LiIn (space group Fd-3m)
functional: SCAN
atomic volume: 19.6 A^3/atom
experiment: volume 19.53 Å³/atom (diffraction)

α-germanium
functional: r²SCAN
atomic volume: 22.9 A^3/atom
experiment: volume 22.63 Å³/atom (diffraction)

Heusler Pd2ZrIn
functional: r2SCANh
atomic volume: 17.7 A^3/atom

wurtzite-stannite copper cadmium germanium sulfide (space group Pmn21)
functional: LAK
atomic volume: 20.9 A^3/atom
experiment: volume 19.85 Å³/atom (diffraction)